| Formula | Symmetry | Case | Functional | Remark | Result | experimental value |
|---|---|---|---|---|---|---|
| Zr2Ni4GaSb | P-3m1 | +2% uniaxial strain along [1-100] | r2SCAN | - | average volume per atom 15.2 Å^3/atom | - |
| HfZr2S3Se3 | R3 | - | LDA | - | median energy of optical transitions 2.307 eV | - |
| TaTiCo10 | Pmmm | - | LDA | - | density of electronic states g(E) within roughly 0.4 eV on either side of the Fermi level 1.217 states/eV per atom; near-EF spin polarization -31.88 %; highest spin moment of any atom 1.302 Bohr magnetons | - |
| FePtSe4 | P21/c | on the lattice of FeNiSe4 | PBEsol | - | average nearest-neighbour interatomic distance 2.308 Å; average distance from the Pt site to its 6 nearest neighbors 2.477 Å | - |
| Nb2C | Pnma | - | GAM | - | heat of formation -0.22 eV/atom | Nb2C (phase not stated): formation enthalpy -190 kJ/mol (298 K) |
| ZnSnSSe | P63mc | - | MS0 | - | strong-absorption edge at α = 10 × 10⁴ cm⁻¹ 2.171 eV; R at 589 nm 29.38 %; refractive index at a wavelength of 589 nm 3.320; Im(ñ) at 589 nm 0.376; refractive index at a wavelength of 193 nm 1.803; Im(ñ) at 193 nm 1.806 | - |
| ScPt2Ni | I4/mmm | - | rev-vdW-DF2 | - | density of electronic states g(E) within roughly 0.2 eV on either side of the Fermi level 1.143 states/eV per atom; mean Fermi velocity ⟨vF⟩ 2.255 10⁵ m/s; near-EF spin polarization -49.30 %; highest spin moment of any atom 0.414 Bohr magnetons | - |
| Na2TlNbO4 | I-42m | +1% biaxial strain in the (110) plane | r2SCAN | - | effective mass of electrons 0.65 m0 | - |
| PtNO2F6 | Cmmm | under 8 GPa | r2SCAN+D3(BJ) | - | magnetic moment per atom 0.10 μB per atom | - |
| NbCoSe2 | P-4m2 | +3.6% biaxial strain parallel to (001) | LDA | - | orbital magnetic moment μL of the most magnetic species 0.017 Bohr magnetons; energy difference ΔE with respect to the unstrained lattice 23.64 meV/atom; avg. in-plane stress (+ = tension) 4.904 GPa | - |
| Cu2Sb-type MnAlGe | - | - | SevenNet-l3i5 (machine-learned potential) | - | average volume per atom 14.9 Å^3/atom | volume 15.15 Å³/atom (diffraction) |
| RuNiPtAl | F-43m | - | RPA@PBEsol | doubtful: it includes the strain energy of another functional's geometry | heat of formation -0.19 eV/atom | - |
| Pb2SnZnTe4 | Pm | - | r2SCAN | - | strong-absorption edge at α = 10 × 10⁴ cm⁻¹ 1.911 eV; R at 589 nm 42.68 %; refractive index at a wavelength of 589 nm 4.537; Im(ñ) at 589 nm 1.000; refractive index at a wavelength of 193 nm 1.185; Im(ñ) at 193 nm 1.791 | - |
| Fe2Al3Si | Fd-3m | - | HISS | - | density of electronic states g(E) within roughly 0.4 eV on either side of the Fermi level 0.263 states/eV per atom | - |
| BeAs2 | C2/c | - | TM | - | effective mass of electrons 0.19 m0 | - |
| TaCu2 | Fd-3m | +0.8% biaxial strain parallel to (110) | PBEsol | - | calculated energy band gap 0.00 eV | - |
| Cr3NbHf2N6 | P3m1 | - | LDA | - | density of electronic states g(E) within roughly 0.4 eV on either side of the Fermi level 0.503 states/eV per atom; near-EF spin polarization 23.79 %; highest spin moment of any atom 1.925 Bohr magnetons | - |
| SrTaNO2 | Pmc21 | [010] axis strained uniaxially by -2% | PBEsol | doubtful | hole effective mass (harmonic mean over directions) 0.759 m0 | - |
| Li2TlGaSe4 | Fmm2 | - | PET-OMAD-S (machine-learned potential) | - | relative energy vs. I-4 ordering 5.267 meV/atom | - |
| ZrFeC2 | P4/nmm | - | PBEsol | without LO-TO splitting | highest-frequency Γ mode without LO–TO splitting 1048 1/cm | - |
| wurtzite-derived β-CuGaO2 | - | [001] axis strained uniaxially by -1.6% | PBEsol | - | average volume per atom 11.6 Å^3/atom | unstrained CuGaO2 (Pna21): volume 11.90 Å³/atom (293 K, diffraction) |
| Ti2Pd3NiGe3 | Amm2 | +3% biaxial strain parallel to (001) | r2SCAN | - | longest Ge–neighbour distance in the first coordination sphere 2.866 Å; ε⊥ (normal to the (001) plane) -2.784 % | - |
| Zr2TiCu3 | P4/mmm | - | PBEsol | - | density of electronic states g(E) within roughly 0.2 eV on either side of the Fermi level 1.226 states/eV per atom; near-EF spin polarization 2.73 %; highest spin moment of any atom 0.105 Bohr magnetons | - |
| VNbWRu3 | P4mm | - | PET-MAD-S 1.6 (machine-learned potential) | without LO-TO splitting | highest-frequency Γ mode without LO–TO splitting 280 1/cm | - |